Experimentally, Al1 Ga1 O3 (alloy, R-3c) has a band gap of 6.45 eV (film, XPS energy-loss onset). The (0001) surface of Al1 Ga1 O3 (R3̄) (17.7 Å film) was studied in HSE06@PBE, where its calculated band gap equals 5.60 eV. A (001) film of KI (about 10 Å thick) was studied in r²SCAN+D4, where its ionization energy equals 5.95 eV. Within GGA-PBEsol, HfGeSi2O8 (C222) is found to have a bulk modulus of 210 GPa. When CdSe (hexagonal, P63mc) is measured, the electron affinity is 4.95 eV. Within HSE, the (110) surface of zinc-blende cadmium selenide (F4̄3m) (6.4 Å film) is found to have an electron affinity of 3.75 eV. Within DFT-LDA, substitutional Ga on the Mg site (GaMg) in Hg2 Mg1 S1 Te2 (P3m1) (1 in 4) is found to have a calculated gap between filled and empty levels of 0.000 eV. A neutral Se-on-S antisite in ZnCd2SSe2 (Cm) (30-atom cell, from the pure elements) was studied in PET-OMat-S (machine-learned potential), where its formation energy equals 0.06 eV. Within rev-vdW-DF2, Mo1 S3 Se1 Ta1 (P3m1) is found to have a density of states within about 0.4 eV of the Fermi level of 0.355 states/eV per atom. Within PBE+D3(BJ), substitutional P on the Se site (PSe) in Hf1 S1 Se1 (P3m1) (1 in 9) (remark: doubtful) is found to have a net spin moment of the cell of 0.186 μB and a largest spin moment on one atom of 0.016 μB. When InP (F-43m) is measured, the surface energy is 0.86 J/m² ((110) face, fracture surface energy). The (101̄0) surface of wurtzite indium(III) phosphide (14.6 Å film) was studied in GGA-PBEsol (remark: doubtful: it includes the strain energy of another functional's geometry), where its surface energy equals 0.63 J/m2. Within GGA-PBE, neutral Ta on the vanadium site (Ta_{V}) in B6 Ta2 V1 (R3̄m) (36-atom cell) is found to have a density of states within about 0.4 eV of the Fermi level of 0.376 states/eV per atom. The (100) surface of Ge2 La1 Ni2 (I4/mmm) (4.2 Å film) was studied in PET-OMat-S (machine-learned potential), where its surface energy equals 1.10 J/m2. A neutral Mo vacancy (VMo) in 2H-molybdenum diselenide (P6₃/mmc) (24-atom cell, Mo-rich) was studied in MACE-MPA-0 (machine-learned potential) (remark: doubtful: it includes the strain energy of another functional's geometry), where its formation energy equals 3.90 eV. Within DFT-LDA, a neutral S vacancy (VS) (site 3 of 8) in Mo2 Nb1 S8 W1 (P1) (24-atom cell, from the pure elements) (remark: doubtful: it includes the strain energy of another functional's geometry) is found to have a formation energy of 4.03 eV. TiNbGe4 (F222) was studied in PET-OMat-S (machine-learned potential), where its volume equals 16.4 Å³/atom. Within r²SCAN, a neutral Ge vacancy (VGe) in Ge1 O6 Si2 (C2) (36-atom cell) is found to have a net spin moment of the cell of 4 μB and a largest spin moment on one atom of 0.691 μB. Substitutional Al on the Si site (AlSi) (site 2 of 2) in Ge1 N8 Si5 (I4̄) (10% Al) was studied in r²SCAN, where its lattice constant a equals 6.511 Å, its lattice constant c equals 6.585 Å, its mean distance from the doped site to its 4 nearest neighbours equals 1.878 Å and its change in volume per atom equals 1.488 %. Within SevenNet-l3i5 (machine-learned potential), the (101̄0) surface of dichromium carbide (P3̄m1) (4.9 Å film) is found to have a surface energy of 3.08 J/m2. Within DFT-LDA, Ba2 Hf1 O5 S1 Zr1 (Imma) (remark: doubtful) is found to have a hole mass (harmonic mean over directions) of 0.920 m_e. Within r²SCAN, the (010) surface of Ag1 Al5 Cu4 (Cm) (8.2 Å film) is found to have a work function of 4.72 eV. A neutral H interstitial (Hᵢ) in C1 V2 (P3̄m1) (under +2.25% of biaxial strain in the (0001) plane, 27-atom cell) was studied in GGA-PBEsol, where its largest shift of a host atom equals 0.056 Å. Within HSE06@PBE, Li2SnGeN2O2 (Pc) is found to have a calculated band gap of 3.62 eV. A sheet of SnPtS4 (P2/m) (3 layers) was studied in HSE06@PBE, where its calculated smallest direct gap equals 2.090 eV. Substitutional Nb on the Ge site (NbGe) (site 1 of 2) in Ge2 Hf1 O8 Zr1 (I4̄) (1 in 4) was studied in GGA-PBEsol (remark: doubtful: it includes the strain energy of another functional's geometry), where its substitution energy equals -2.26 eV. Al2 As1 In2 P2 Sb1 (Pmm2) was studied in r²SCAN, where its mean electron effective mass equals 0.12 m_e.